Computed values

Within PBEsol+D3(BJ), SbAs (space group R3m) is found to have a mean density of states in a window of roughly ±0.2 eV centred on E$_F$ of 0.093 states/eV per atom.
Within PBE, a (0 0 1)-oriented surface of cubic PdSe$_2$ (t$_{film}$ = 9.3 Å) (remark: doubtful) is found to have a mean density of states in a window of roughly ±0.2 eV centred on E$_F$ of 0.460 states/eV per atom.
Within AM05, MgGePAs (space group R3m) is found to have a mean density of states in a window of roughly ±0.2 eV centred on E$_F$ of 0.346 states/eV per atom and a mean Fermi velocity ⟨v$_F$⟩ of 3.243 10⁵ m/s.
Within PBEsol, the (10-10) surface of NiAs-type CrSb (space group P63/mmc) (3.4 Å film) is found to have a mean density of states in a window of roughly ±0.2 eV centred on E$_F$ of 0.866 states/eV per atom, a spin polarisation in the vicinity of the Fermi level of 48.24 % and a maximum local spin moment of 3.078 μ_B.
Within PBEsol, a sheet of Pt2SSeTe2 (space group P3m1) (3 layers) is found to have a mean density of states in a window of roughly ±0.2 eV centred on E$_F$ of 0.299 states/eV per atom.
A (1 0 0)-oriented surface of LiZrSiAs (space group P4/nmm) (t$_{film}$ = 7.3 Å) was studied in PBE, where its mean density of states in a window of roughly ±0.2 eV centred on E$_F$ equals 0.457 states/eV per atom.
Within PBE, a (0 0 1)-oriented surface of Sn$_4$Ge$_3$ (space group C2/m) (t$_{film}$ = 18.5 Å) is found to have a mean density of states in a window of roughly ±0.2 eV centred on E$_F$ of 0.492 states/eV per atom.
A (1 0 0) slab of titanium zinc telluride TiZnTe₄ (space group P2/m) (film thickness 11.8 Å) was studied in PBEsol, where its mean density of states in a window of roughly ±0.2 eV centred on E$_F$ equals 0.540 states/eV per atom.
A (0 0 1)-oriented surface of MnP-type IrSi (space group Pnma) (t$_{film}$ = 9.4 Å) was studied in PBE, where its mean density of states in a window of roughly ±0.2 eV centred on E$_F$ equals 0.514 states/eV per atom.
Within PBE, a (0001)-oriented surface of Cs (space group P6$_3$/mmc) (t$_{film}$ = 17.6 Å) is found to have a mean density of states in a window of roughly ±0.2 eV centred on E$_F$ of 1.260 states/eV per atom.
Within LDA, sudburyite (PdSb) is found to have a mean density of states in a window of roughly ±0.2 eV centred on E$_F$ of 0.431 states/eV per atom and a mean Fermi velocity ⟨v$_F$⟩ of 8.240 10⁵ m/s.
B19 PtTi was studied in PBEsol, where its mean density of states in a window of roughly ±0.2 eV centred on E$_F$ equals 1.014 states/eV per atom and its mean Fermi velocity ⟨v$_F$⟩ equals 3.379 10⁵ m/s.
Within PBE, the (10-10) surface of LiPt2Sn (space group P63/mmc) (11.7 Å film) (remark: doubtful) is found to have a mean density of states in a window of roughly ±0.2 eV centred on E$_F$ of 0.478 states/eV per atom.
Within PBE, a (1 1 0)-oriented surface of W (space group Im$\bar{3}$m) (t$_{film}$ = 4.5 Å) is found to have a mean density of states in a window of roughly ±0.2 eV centred on E$_F$ of 0.973 states/eV per atom.
Within WC, a (0 1 0)-oriented surface of MoW$_2$Ta$_2$ (space group Cm) (t$_{film}$ = 6.7 Å) (remark: doubtful) is found to have a mean density of states in a window of roughly ±0.2 eV centred on E$_F$ of 0.907 states/eV per atom.
Within PBEsol, a (0 1 0)-oriented surface of Ti$_2$LiO$_4$ (space group Imm2) (t$_{film}$ = 4.0 Å) is found to have a mean density of states in a window of roughly ±0.2 eV centred on E$_F$ of 0.465 states/eV per atom.
Within LDA, a (001) slab of In (thickness of about 11 Å, with substitution of the outermost In by Cu) (remark: doubtful: the k-mesh, or the interpolation on it, may be too coarse) is found to have a mean density of states in a window of roughly ±0.2 eV centred on E$_F$ of 0.416 states/eV per atom.
Within PBEsol, a (0 1 0)-oriented surface of C54 TiSi$_2$ (t$_{film}$ = 10.2 Å) is found to have a mean density of states in a window of roughly ±0.2 eV centred on E$_F$ of 0.569 states/eV per atom.
A (0 1 0)-oriented surface of Al$_2$TiN$_3$ (space group Pmmn) (t$_{film}$ = 8.2 Å) was studied in PBE+rVV10L, where its mean density of states in a window of roughly ±0.2 eV centred on E$_F$ equals 0.139 states/eV per atom.
The (110) surface of TlBi (space group F-43m) (7.4 Å film) was studied in PBE, where its mean density of states in a window of roughly ±0.2 eV centred on E$_F$ equals 0.204 states/eV per atom.
A (010) slab of PtTiSi$_2$ (~9 Å thick, indexed on the ordered crystal's axes, outermost Si replaced by Ge) was studied in r²SCAN, where its mean density of states in a window of roughly ±0.2 eV centred on E$_F$ equals 0.519 states/eV per atom.
The (11-20) surface of TiRh (space group P-6m2) (7.1 Å film) was studied in PBEsol, where its mean density of states in a window of roughly ±0.2 eV centred on E$_F$ equals 1.508 states/eV per atom.
A sheet of HfTaS2Se2 (space group Pm) (1 layer) was studied in optB88-vdW, where its mean density of states in a window of roughly ±0.2 eV centred on E$_F$ equals 0.375 states/eV per atom.
Experimentally, Mn2LaGe2 (I4/mmm) has an ordered moment of 3 μB (for Mn, 2 K, neutron diffraction). Mn$_2$LaGe$_2$ (space group I4/mmm) was studied in LDA, where its mean density of states in a window of roughly ±0.2 eV centred on E$_F$ equals 0.702 states/eV per atom, its spin polarisation in the vicinity of the Fermi level equals -22.55 % and its maximum local spin moment equals 1.975 μ_B.
Ni$_4$Fe (space group C2/m) was studied in optB88-vdW, where its mean density of states in a window of roughly ±0.2 eV centred on E$_F$ equals 1.253 states/eV per atom, its spin polarisation in the vicinity of the Fermi level equals -73.46 % and its maximum local spin moment equals 2.724 μ_B.
A (010) slab of ordered Ta$_{0.5}$Nb$_{0.5}$ (film thickness ~14 Å, {110}-oriented with respect to the parent cubic axes, Hf in place of the outermost Nb) was studied in SCAN, where its mean density of states in a window of roughly ±0.2 eV centred on E$_F$ equals 1.369 states/eV per atom.
Within PBE, a (0 1 0)-oriented surface of VTiSi$_4$ (space group Amm2) (t$_{film}$ = 5.2 Å) is found to have a mean density of states in a window of roughly ±0.2 eV centred on E$_F$ of 0.747 states/eV per atom.
Within PBEsol, the (100) surface of Zr3RhCu2 (space group Cmmm) (6.8 Å film) is found to have a mean density of states in a window of roughly ±0.2 eV centred on E$_F$ of 1.255 states/eV per atom.
A (10$\bar{1}$0)-oriented surface of hexagonal close-packed Ti (t$_{film}$ = 12.7 Å) was studied in PBE, where its mean density of states in a window of roughly ±0.2 eV centred on E$_F$ equals 1.568 states/eV per atom.
body-centered cubic Nb was studied in r²SCAN, where its mean density of states in a window of roughly ±0.2 eV centred on E$_F$ equals 1.462 states/eV per atom and its mean Fermi velocity ⟨v$_F$⟩ equals 5.814 10⁵ m/s.
A (0 1 0)-oriented surface of W$_2$NbTaSi$_8$ (space group Cmm2) (t$_{film}$ = 12.0 Å) was studied in PBEsol, where its mean density of states in a window of roughly ±0.2 eV centred on E$_F$ equals 0.464 states/eV per atom.
A (1 0 0)-oriented surface of NiIrRuSi$_6$ (space group Imm2) (t$_{film}$ = 5.8 Å) was studied in PBE, where its mean density of states in a window of roughly ±0.2 eV centred on E$_F$ equals 0.301 states/eV per atom.